Q: What does GGA-PBEsol give for ZnGa6Al intermetallic [P4/mmm] (at 10 GPa) (remark: doubtful: it relaxed to a cell whose proportions differ from the given one's by over 8%)?
A: The atomic volume is 15 A^3/atom.

Task: estimate the PET-MAD-S 1.6+D3(BJ) (machine-learned potential) result for magnesium aluminum selenide (Mg2Al2Se5) [P-3m1] (at 2 GPa).
Answer: atomic volume 22 A^3/atom

Q: What does PET-OMat-S (machine-learned potential) give for Hf2Co2Cu intermetallic [P4/mbm]?
A: The atomic volume is 15 A^3/atom.

Q: What does GGA-PBEsol give for AuIn2 intermetallic [Fm-3m] (+0.75% uniaxial strain along [111])?
A: The atomic volume is 23 A^3/atom.
Experiment gives unstrained AuIn2 (Fm-3m) a volume of 22.91 Å³/atom (diffraction).

Task: estimate the r2SCAN+D3(BJ) result for C12H14Ru [P2_12_12_1] (at 4.5 GPa).
Answer: atomic volume 7 A^3/atom
As measured, C12H14Ru (P212121) at ambient pressure has a volume of 8.68 Å³/atom (100 K, diffraction).

Task: estimate the rVV10 result for C28H22O2S4 [P2_1/c] (at 1 GPa).
Answer: atomic volume 10 A^3/atom
Experiment gives C28H22O2S4 (P21/c) at ambient pressure a volume of 10.96 Å³/atom (173 K, diffraction).

Task: estimate the r²SCAN result for FeSbO4 [I4_1md] (spins ferromagnetic).
Answer: atomic volume 11 A^3/atom

Q: What does TM give for CaLi2Ga intermetallic [Fm-3m]?
A: The atomic volume is 19 A^3/atom.

Task: estimate the GGA-PBEsol result for Pb2ZnS2Se [Cmc21] (-0.5% biaxial strain in the (001) plane).
Answer: atomic volume 28 A^3/atom

Task: estimate the CHGNet 0.3.0 (machine-learned potential) result for Pb2NiWO6 [C2/m].
Answer: atomic volume 13 A^3/atom

Task: estimate the r²SCAN result for cobalt nitride (Co2N) [Pbcn].
Answer: atomic volume 9 A^3/atom
Measurements on Co2N (Pnnm) find a volume of 9.52 Å³/atom (diffraction).

Task: estimate the GGA-PBEsol result for yttrium tungsten nitride (YWN3) [R3c].
Answer: atomic volume 12 A^3/atom

Q: What does vdW-DF give for PbHg3SSe3 [P3m1] (-4.5% biaxial strain in the (0001) plane)?
A: The atomic volume is 32 A^3/atom.

Task: estimate the r²SCAN result for ZrNbIr10 [C2/m].
Answer: atomic volume 15 A^3/atom

Task: estimate the vdW-DF-C09 result for Ti6IrBi intermetallic [Pm-3].
Answer: atomic volume 17 A^3/atom

Task: estimate the PET-OMat-S (machine-learned potential) result for SrNiPdSn2 intermetallic [P4/nmm].
Answer: atomic volume 23 A^3/atom

Task: estimate the MACE-MPA-0 (machine-learned potential) result for lead mercury selenide (Pb2HgSe3) [Immm].
Answer: atomic volume 28 A^3/atom

Task: estimate the r²SCAN result for Rb2SrCdSb2 [P-4m2].
Answer: atomic volume 39 A^3/atom

Q: What does PET-MAD-S 1.6 (machine-learned potential) give for TaSn intermetallic [I4/mmm]?
A: The atomic volume is 22 A^3/atom.

Q: What does AM05 give for NaBaZnBi [F-43m]?
A: The atomic volume is 32 A^3/atom.

Q: What does r2SCAN+rVV10 give for Se [P4_2/mnm] (remark: doubtful: the k-mesh, or the interpolation on it, may be too coarse)?
A: The atomic volume is 27 A^3/atom.
Experiment gives Se (P21/c) a volume of 28.47 Å³/atom (173 K, diffraction).

Task: estimate the mBEEF result for TaMoSi2C4 [P3m1].
Answer: atomic volume 12 A^3/atom

Q: What does r2SCAN+D3(BJ) give for gallium arsenide (GaAs5) [Cc] (at 8 GPa)?
A: The atomic volume is 19 A^3/atom.

Task: estimate the PET-MAD-S 1.6 (machine-learned potential) result for Sr3Zn [P4/mmm] (+1% biaxial strain in the (001) plane).
Answer: atomic volume 42 A^3/atom